Calculated properties

With DFT-PBE, we obtain for Tl2As2SnS6 (P-3) a lattice parameter along the a axis of 6.766 Å and a c-axis lattice parameter of 7.496 Å. When it is measured, a = 6.706 Å (single crystal, 293 K, single-crystal X-ray diffraction).
Calculations on MnB2 (P6/mmm) with HSEsol (remark: not the ground state) yield a maximum local spin moment of 2.982 Bohr magnetons. Measurements on it find an ordered moment of 2.6 μB (powder, for Mn, neutron diffraction).